r2SCAN predicts that tetragonal ordered ZnSe0.5Te0.5 [P-4m2, no. 115] has a calculated bandgap of 1.48 eV. Experimentally, ZnSe0.5Te0.5 (alloy, F-43m) has a band gap of 2.3 eV. GW (G0W0@r2SCAN) gives MgO (+1.6% uniaxial strain along [110]) a calculated bandgap of 7.54 eV. Experiment gives unstrained MgO (Fm-3m) a band gap of 7.8 eV. PBEsol gives trigonal MnCdZnO3 [P-3m1, no. 164] (remark: not the ground state) a calculated bandgap of 0.00 eV. M06-SX gives Zr4AgCu [P4/mmm] a calculated bandgap of 0.00 eV. r2SCAN+SOC gives cubic Ti3InB [Pm-3m, no. 221] a calculated bandgap of 0.00 eV. HSE06 predicts that tetragonal AgPbTeF [P4/nmm, no. 129] (at 1.5 GPa) has a calculated bandgap of 1.46 eV. MS-B86bl predicts that monoclinic CaZrGeO5 [C2/c, no. 15] has a calculated bandgap of 4.29 eV. SCAN gives cubic ZrFeRhGa [F-43m, no. 216] (at 6 GPa) a calculated bandgap of 0.34 eV.